Simulation summary

Task: estimate the SevenNet-l3i5 (machine-learned potential) result for Zn7S2Se5 (R3m) (+0.75% uniaxial deformation along [0001]).
Answer: volume 23 Å³ per atom

Task: estimate the GGA-PBEsol result for Ce2NiSi3 (cerium nickel silicide) (P-6m2).
Answer: volume 18 Å³ per atom

Q: What does GGA-PBE give for Si5Ge7 (P3)?
A: The volume is 22 Å³ per atom.

Task: estimate the PET-OMat-S (machine-learned potential) result for NdFeAgSi3 (neodymium iron silver silicide) (P-6m2).
Answer: volume 17 Å³ per atom

Q: What does SevenNet-l3i5 (machine-learned potential) give for Sc2Ga2AlN5 (scandium gallium aluminum nitride) (I-4m2)?
A: The volume is 13 Å³ per atom.

Task: estimate the PBE+D3(BJ) result for CdHgSe2 (cadmium mercury selenide) (R3m).
Answer: volume 29 Å³ per atom

Q: What does r²SCAN give for In3As2Sb (Pm)?
A: The volume is 31 Å³ per atom.

Task: estimate the MACE-MPA-0 (machine-learned potential) result for SiGe (Ama2).
Answer: volume 22 Å³ per atom

Task: estimate the GGA-PBEsol result for SnGe (tin germanide) (R3m).
Answer: volume 29 Å³ per atom

Q: What does GGA-PBEsol give for BaCaIrO4 (barium calcium iridium oxide) (I4mm)?
A: The volume is 14 Å³ per atom.

Q: What does GGA-PBEsol give for TaVSi2 (R-3m)?
A: The volume is 15 Å³ per atom.

Task: estimate the r2SCAN+D3(BJ) result for MoSiC2 (P63mc).
Answer: volume 12 Å³ per atom

Task: estimate the GGA-PBEsol result for In3Ga3As4Sb2 (Cm).
Answer: volume 27 Å³ per atom

Task: estimate the PET-MAD-S 1.6 (machine-learned potential) result for InLiO (P4/mmm) (+1.6% biaxial strain in the (110) plane).
Answer: volume 14 Å³ per atom

Q: What does r²SCAN give for purple plague (AuAl2) (-1% uniaxial deformation along [111])?
A: The volume is 18 Å³ per atom.
Measurements on unstrained AuAl2 (Fm-3m) find a volume of 18.00 Å³/atom (diffraction).

Q: What does GGA-PBEsol give for KScTi2O6 (potassium scandium titanium oxide) (Pmm2) (P = 15 GPa)?
A: The volume is 11 Å³ per atom.